We ran EV93 on the neutral V_{In} defect (site 3 of 3) in hexagonal Ag2In (space group P-6m2, no. 187) (48-atom host supercell) (remark: doubtful) and found that its density of electronic states g(E) within roughly 0.4 eV on either side of the Fermi level is 0.251 states/eV per atom. When trigonal Ag2Zn7 (space group P-31m, no. 162) is calculated with r²SCAN, the lattice parameter along the a axis is 4.834 angstrom and the lattice parameter c is 6.604 angstrom. We ran DFT-LDA on the neutral V_{S} defect (site 1 of 2) in trigonal TiMo3S2Se6 (space group P3m1, no. 156) (48-site supercell, all Δμ = 0 relative to the elemental phases) (remark: doubtful: it includes the strain energy of another functional's geometry) and found that its defect formation energy is 3.76 eV. When the neutral S_{Bi} defect in orthorhombic MnBiS2Cl (space group Pnma, no. 62) (40-atom host supercell) is calculated with r²SCAN (remark: not the ground state), the total magnetic moment per cell is 37 μ_B and the largest on-site spin moment is 4.517 μ_B. We ran DFT-LDA on Ag substituting for Cu in L12 AuCu3 (space group Pm-3m) (1 in 24) (remark: doubtful: it includes the strain energy of another functional's geometry) and found that its substitution energy is 0.32 eV. When a 2D sheet of trigonal Sn2TeS6 (space group P-31m, no. 162) (thickness of 2 layers) is calculated with HSE12s, the ionization potential is 6.44 eV. When Sc2Ir6B (space group Fm-3m) is calculated with PET-OMat-S (machine-learned potential), the compression modulus is 244 GPa. We ran HSE on the (11-20) surface of KLi2AsBr6 (space group R-3) (10.0 Å film) and found that its calculated bandgap is 3.42 eV. When the La_{Ta} defect in A15 Ta3Sn (1/24 substitution) is calculated with HSEsol, the density of electronic states g(E) within roughly 0.4 eV on either side of the Fermi level is 0.678 states/eV per atom. We ran GGA-PBEsol on rhombohedral LaFeO3 (space group R-3c) and found that its density of electronic states g(E) within roughly 0.4 eV on either side of the Fermi level is 0.554 states/eV per atom, its spin polarisation of the electronic states near the Fermi level is -62.82 % and its largest on-site spin moment is 2.451 μ_B. Measurements on LaFeO3 (orthorhombic perovskite, Pnma) find an ordered moment of 4.6 μB (for Fe). When the Mn_{Si} defect in tetragonal diplatinum silicide (Pt2Si) (space group I4/mmm, no. 139) (1/8 substitution) is calculated with r2SCAN-L, the spin polarisation of the electronic states near the Fermi level is -0.20 %, the total magnetic moment per cell is 4.655 μ_B and the largest on-site spin moment is 3.858 μ_B. We ran PET-OMat-S+D3(BJ) (machine-learned potential) on orthorhombic CsRbNiBi2 (space group Cmcm, no. 63) and found that its G_VRH is 8.93 GPa, its Hill Young's modulus EH is 22.70 GPa, its max. Γ phonon freq. (computed cell) is 237.9 cm^-1, its mixing energy relative to Cs2NiBi2 and Rb2NiBi2 in the Cmcm structure is -8.469 meV atom⁻¹, its polycrystalline Poisson's ratio ν (Hill average) is 0.271 and its longitudinal acoustic velocity (polycrystalline average) is 2.096 km/s.